Calculated properties

1. WNb2Mo3Co7 in R3m, -0.75% biaxial strain in the (11-20) plane: MACE-MPA-0 (machine-learned potential) strain energy E$_{s}$ 1.770 meV/atom, average in-plane stress (tensile positive) -2.938 GPa
2. zincblende HgSe in F-43m, +2.4% equibiaxial strain in (001), other strain components zero: LDA strain energy E$_{s}$ 11.14 meV/atom, average in-plane stress (tensile positive) 2.527 GPa
3. Zn$_{2}$STe in P3m1: GGA-PBE calculated electronic band gap 0.24 eV; vs expt.: ZnS0.5Te0.5 (alloy): band gap = 2.36 eV
4. Ba4As2O in I4/mmm, on the lattice of Ba4Sb2O: GGA-PBEsol elastic tensor component C$_{33}$ 45.64 GPa, elastic tensor component C$_{44}$ 14.23 GPa
5. Y$_{3}$ScAu$_{4}$ in Im-3m: GGA-PBE heat of formation -0.84 eV/atom
6. Zn₃SSeTe in Cm, -0.8% axial strain in the [010] direction: PBEsol+D3(BJ) calculated electronic band gap 0.86 eV
7. NiZnSn$_{2}$ in P-3m1: LDA bulk modulus 96 GPa
8. CoMnO$_{3}$ in R-3, -3% strain applied along the [0001] axis: GGA-PBEsol volume per atom 9.0 Å³ per atom
9. Cr$_{6}$AlSi in Pm-3: GGA-PBE D$_{calc}$ 6.467 g/cm³, nearest-neighbor distance averaged over all atoms 2.311 Å, cell length a 4.551 Å, average nearest-neighbor distance at the 14-coordinate Cr site 2.644 Å
10. berlinite (AlPO$_{4}$) in P3$_{1}$21, cell parameters taken from GaPO$_{4}$: GGA-PBEsol softest optical mode frequency at q = 0 (negative if unstable) 46.23 1/cm, average ε$_{∞}$ 2.435, polarization-averaged long-wavelength refractive index 1.560, signed birefringence (n$_{ε}$ − n$_{ω}$) 0.014; vs expt.: unstrained AlPO4 (P3221): electronic permittivity = 2.35 (along c, optical value quoted from Weber's handbook); unstrained AlPO4 (berlinite, P3121): refractive index = 1.524 (at 589 nm)
11. In in I4/mmm: GGA-PBE bulk modulus 36 GPa; vs expt.: bulk modulus = 41.1 GPa (fct)
12. ScIn$_{2}$GaO$_{6}$ in R3, biaxial ε$_{∥}$ = -3.6%, (0001) plane: HSE calculated electronic band gap 3.96 eV
13. SrPbRu2O6 in Pmma, Pmma order with 67% unlike pairs: GGA-PBE calculated electronic band gap 0.00 eV
14. Ba$_{2}$AlTaO$_{6}$ in P4/mmm: GGA-PBEsol (remark: doubtful: it includes the strain energy of another functional's geometry) heat of formation -3.29 eV/atom
15. W3MoS3Se5 in Cm: PET-OMAD-S+D3(BJ) (machine-learned potential) volume per atom 17.9 Å³ per atom
16. CaMg$_{2}$Br$_{6}$, isolated sheet: HSE IP 8.17 eV
17. hcp Ru in P63/mmc: GGA-PBEsol volume per atom 13.3 Å³ per atom; vs expt.: volume = 13.55 Å³/atom (diffraction)
18. ZnSe in P4$_{2}$/mnm: GGA-PBE volume per atom 24.8 Å³ per atom; vs expt.: ZnSe (F-43m): volume = 22.55 Å³/atom (diffraction)
19. MgGeO$_{3}$ in R32, biaxial ε$_{∥}$ = -0.8%, (11-20) plane: rigid-ion Morse (force field) volume per atom 9.7 Å³ per atom; vs expt.: unstrained MgGeO3 (C2/c): volume = 10.88 Å³/atom (293 K, diffraction)
20. MgSiAs$_{2}$ in Pna2$_{1}$: GGA-PBEsol volume per atom 23.5 Å³ per atom
21. TaWAl$_{10}$ in P312, +2.4% strain applied along the [11-20] axis: r²SCAN (remark: doubtful) electronic density of states near the Fermi level (within about 0.4 eV) 0.271 states/eV per atom
22. MnTlPO₄ in P2₁/c, monoclinic: r²SCAN magnetic moment 0.00 μB per atom
23. YLu$_{3}$Ni$_{4}$Sb$_{4}$ in P-43m, at 9 GPa: r2SCAN+rVV10 calculated smallest valence-to-conduction band gap at the same k-point 0.366 eV
24. Ge$_{2}$Sb$_{2}$S$_{5}$ in P-3m1: GGA-PBE (remark: doubtful: it includes the strain energy of another functional's geometry) heat of formation -0.22 eV/atom
25. anatase TiO$_{2}$: GFN1-xTB (tight binding) volume per atom 10.2 Å³ per atom; vs expt.: volume = 11.35 Å³/atom (298 K, diffraction)
26. CrI₂P₂W in P6̄m2, keeping the WMoP₂I₂ lattice: LDA (VWN) (remark: doubtful) calculated electronic band gap 0.00 eV
27. CoPt$_{2}$Cu$_{2}$ in R3m, -3% strain applied along the [11-20] axis: PET-OMat-S (machine-learned potential) volume per atom 13.3 Å³ per atom
28. Cd4S3Te in P3m1: PET-MAD-S 1.6 (machine-learned potential) volume per atom 27.5 Å³ per atom
29. Cd$_{3}$Se$_{3}$O$_{10}$ in P2$_{1}$: HSE06@PBE calculated smallest valence-to-conduction band gap at the same k-point 4.946 eV; vs expt.: band gap = 4.39 eV (298 K, UV-vis diffuse reflectance)
30. SnBiSbTe$_{4}$, isolated sheet, ε$_{yy}$ = +3%, other strain components zero, y in-plane and ⊥ shortest lattice vector: LDA IP 5.33 eV
31. Sc$_{3}$InN$_{4}$ in R-3m: GGA-PBE (remark: doubtful: it includes the strain energy of another functional's geometry) heat of formation -1.54 eV/atom
32. Ti$_{2}$S$_{3}$Se, isolated sheet: GGA-PBEsol heat of formation -1.30 eV/atom